- OZr3 [R-3c], +2.25% strain applied along the [11-20] axis: PBEsol calculated band gap 0.00 eV
- CaPb3 [Pm-3m]: LDA calculated band gap 0.00 eV [expt.: band gap 0 eV (L1_2, a metal, no gap)]
- CsH5O8P2 [P-1], +3% biaxial (100) strain at constant perpendicular cell length: HSE06 calculated band gap 7.50 eV
- CaMg2S3 [Immm]: HSE06 calculated band gap 4.12 eV
- AgBC4As4 [P-43m]: HSE06 calculated band gap 3.53 eV
- F [Fmmm], at 4 GPa: HSE06+D3 calculated band gap 5.42 eV
- zircon-type O4ScV, -3% isotropic strain within the (110) plane: vdW-DF-C09 calculated band gap 2.76 eV [expt.: unstrained O4ScV (I41/amd): optical gap 3.49 eV (77 K, lowest band of the luminescence excitation spectrum)]
- MoNbSe6W [Cm], -2% isotropic strain within the (010) plane: GFN1-xTB (tight binding) calculated band gap 0.00 eV
- marcasite-type As2Ni, +2.25% isotropic strain within the (001) plane: WC+SOC calculated band gap 0.00 eV [expt.: unstrained As2Ni (β, rammelsbergite, marcasite type, Pnnm): band gap 0.05 eV (ceramic, thermal gap, approximate, from data at 400-500 K, resistivity vs temperature)]
- La2Cu2AlInGa4 [Pmm2]: HISS+SOC calculated band gap 0.00 eV
- FeGaMo [Imm2], parallel (FM) spin order: WC calculated band gap 0.00 eV
- AlGaHgSe2Te2 [C2]: HSE06 calculated band gap 1.82 eV
- ordered Sc2Te0.75Se2.25 [C2], +1.5% isotropic strain within the (010) plane: HSE06 calculated band gap 1.25 eV
- Ba7N2Sb3 [I4/mmm], at 4.5 GPa: SG4 calculated band gap 0.00 eV
- Ca2MnSe3 [Cmcm], opposite spins on successive (001) layers: GW (G₀W₀@HSE06) calculated band gap 3.50 eV
- ScBiO4 [Cmmm], -0.5% biaxial strain in the (010) plane: HSE06 calculated band gap 1.98 eV